Computed values

FeCo [No. 65], [001] axis strained uniaxially by +2.25% / LDA / cell volume per atom 10.7 Å^3/atom [expt.: unstrained FeCo (Pm-3m): volume 11.66 Å³/atom (diffraction)]